Simulation summary

formula & space group & system & method & remark & result & observed \\
\hline
wurtzite AlN & P63mc & - & derived from r2SCAN and from AFQMC on cohesion (with the RPA's size correction) & - & AFQMC cohesive energy density 0.5617 eV/Å³ & - \\
ZnSnAs$_{2}$ & R-3m, no. 166 & - & r2SCAN meta-GGA & - & ΔH$_{f}$ 0.01 eV/atom & ZnSnAs2 (I-42d): formation enthalpy -58.6 kJ/mol \\
TaFeB & P-62m & (11-21) surface & r2SCAN meta-GGA & - & surface energy per unit area 3.28 J/m^2 & - \\
La$_{3}$NiGe$_{2}$ & Pnma, no. 62 & - & r2SCAN meta-GGA & the magnetic order is undecided & net magnetic moment μ 0.15 μB/atom & - \\
Ba$_{2}$MnO$_{3}$ & C2/c, no. 15 & - & HSE06 hybrid DFT & - & maximum on-site magnetic moment 3.87 μB; saturation magnetization 0.00 T; energy of the lowest non-ferromagnetic order relative to the ferromagnetic state -88 meV per magnetic atom & - \\
Ti$_{4}$AlGe$_{6}$Si & Pmm2, no. 25 & - & r2SCAN meta-GGA & - & net magnetic moment μ 0.00 μB/atom & - \\
RbV4O8 & C2/m & start: HSE06 & DFT (HSE06) & - & bandgap of the HSE06 calculation used as input to G0W0 1.42 eV & - \\
Ta$_{9}$O$_{21}$(PO$_{4}$) & I-4, no. 82 & - & r2SCAN meta-GGA & - & bulk modulus K 198 GPa & - \\
CdGeP$_{2}$ chalcopyrite & - & (102) surface plane & r2SCAN+rVV10 & - & surface energy per unit area 0.88 J/m^2 & - \\
AgGaTe2 & I-42d & - & r2SCAN, at 300 K with vibrations & - & vibrationally corrected r²SCAN volume at 300 K 30.99 Å3/atom & volume 29.51 Å³/atom (diffraction) \\
Mg$_{3}$Rh$_{2}$Cu & Cmmm, no. 65 & compare: elements & DFT (PBEsol) & - & PBEsol equilibrium volume 14.66 Å3/atom; E$_{f}$ (PBEsol) -0.341 eV/atom & - \\
LiCu$_{2}$ & Fd-3m, no. 227 & - & r2SCAN meta-GGA & - & calculated density 5.57 g cm⁻³; signed distance to the hull of all other phases (positive above) -13 meV atom⁻¹; cohesive energy 3.16 eV/atom; Fermi-level density of states 0.32 per eV per atom & - \\
BaMn$_{2}$Ru$_{4}$O$_{11}$ & P6$_{3}$mc, no. 186 & - & r2SCAN meta-GGA & - & G 72 GPa; modulus of elasticity 188 GPa & - \\
CaMg$_{5}$ & P-62m, no. 189 & - & r2SCAN meta-GGA & - & G 14 GPa; modulus of elasticity 35 GPa & - \\
zinc-blende BeSe & F-43m & - & diffusion Monte Carlo on cohesion (with LDA's fixed nodes, against r2SCAN) & - & DMC correction to the cohesive energy -0.16 eV/atom & - \\
SrSi7P10 & P1 & - & AFQMC on cohesion (against r2SCAN) & - & change in cohesive energy on going from DFT to auxiliary-field QMC 0.12 eV/atom & - \\